Simulation summary

Formula & Symmetry & Case & measured & Method & V/N [Å^3/atom] \\
\hline
tetragonal O$_{3}$PbTi & #99 & - & volume 12.68 Å³/atom (298 K, diffraction) & r2SCAN meta-GGA & 13.2 \\
CuAlTe$_{0.75}$Se$_{1.25}$ & #122 & random-alloy phase & - & r2SCAN+rVV10 & 23.4 \\
Nb$_{3}$Te$_{0.25}$Ga$_{0.75}$ & #223 & random-alloy phase & - & r2SCAN meta-GGA & 17.5 \\
FPtSe$_{2}$ & #2 & - & - & r2SCAN+rVV10 & 19.0 \\